When Ca2AgPCl2 (P63/mmc, No. 194) is calculated with r2SCAN+rVV10, the total magnetic moment per atom is 0.00 μ_B/atom.

When RbPd2Se3 (P-3m1, No. 164) is calculated with DFT-r2SCAN, the high-frequency dielectric constant ε∞ is 10.31.

We ran DFT-r2SCAN on Li2ThAs2 (P-3m1, No. 164) and found that its electronic dielectric permittivity εel (r2SCAN meta-GGA) is 10.23.

When BaZr(AsO4)2 (C2/m, No. 12) is calculated with DFT-r2SCAN, the crystallographic density Dx is 4.36 g/cm3, the E_compound − E_competing phases is -7 meV per atom and the cohesion energy is 5.41 eV per atom.

We ran r2SCAN+rVV10 on YGaS2 (R-3m, No. 166) and found that its crystallographic density Dx is 3.93 g/cm3, its E_compound − E_competing phases is 178 meV per atom and its cohesion energy is 4.91 eV per atom.

We ran r2SCAN+rVV10 on Ca4BiAsI2 (R-3m, No. 166) and found that its calculated band gap is 0.97 eV.

We ran DFT-r2SCAN on Mn3GaB (Pm-3m, No. 221) and found that its volume per atom is 13.1 Å^3/atom.

When ThCr2Si2-type LaCo2Si2 is calculated with DFT-PBEsol, the intrinsic (phonon-limited) resistivity along the easy transport direction at 300 K is 11.35 μΩ cm, the ratio of the largest to the smallest principal resistivity is 2.29 and the square-wire resistivity ρ (w = 8 nm, T = 300 K) is 18.0 μΩ cm.

We ran r2SCAN+rVV10 on AgInSiTe4 (I-4, No. 82) and found that its formation enthalpy is -0.24 eV per atom.

We ran HSE06+D3 on InGaTe2 (I4/mcm, No. 140) and found that its formation enthalpy is -0.35 eV per atom.

We ran DFT-HSE06 on CNCl (Pmmn) and found that its calculated band gap is 7.15 eV.

When CaLa3Si2I4 (Pm, No. 6) is calculated with DFT-r2SCAN, the formation enthalpy is -1.33 eV per atom.

We ran r2SCAN+rVV10 on TlLu(SO4)2 (P-3, No. 147) and found that its volume per atom is 15.1 Å^3/atom.

We ran TASK on CaAg2(CN)4 (P2/m, No. 10) and found that its calculated TASK lowest direct band gap minus fundamental band gap is 0.27 eV.

When KI2O5F (Pc) is calculated with r2SCAN+rVV10, the volume per atom is 18.0 Å^3/atom.

We ran DFT-r2SCAN on Ca2Cu2Ga (Immm, No. 71) and found that its calculated band gap is 0.00 eV.

When NaNH2 (Amm2, No. 38) is calculated with r2SCAN+D3, the volume per atom is 8.8 Å^3/atom. In experiments on NaNH2 (Fddd), the volume is 11.79 Å³/atom (diffraction).

When NaTiON (Pmmn, No. 59) is calculated with DFT-r2SCAN, the formation enthalpy is -2.08 eV per atom.

When AlSe (Pnnm, No. 58) is calculated with DFT-HSE06, the calculated smallest direct gap is 2.35 eV.

We ran rev-vdW-DF2 on Y2PBr2 (P-3m1, No. 164) and found that its crystallographic density Dx is 4.59 g/cm3, its E_compound − E_competing phases is -73 meV per atom and its DOS at EF is 0.26 per eV per atom.

We ran DFT-r2SCAN on PtCdIn (R-3m, No. 166) and found that its total magnetic moment per atom is 0.00 μ_B/atom.

When LiNbMoO6 (R3, No. 146) is calculated with DFT-r2SCAN, the crystallographic density Dx is 4.62 g/cm3, the E_compound − E_competing phases is 32 meV per atom and the cohesion energy is 5.87 eV per atom.

We ran r2SCAN+rVV10 on Tl4SiS4 (Cc) and found that its formation enthalpy is -0.63 eV per atom.

We ran DD-RSH-CAM with spin-orbit coupling on NaInS2 (R-3m, No. 166) and found that its calculated minimum direct energy gap less the fundamental gap with the dielectric-dependent range-separated hybrid DD-RSH-CAM is 0.23 eV.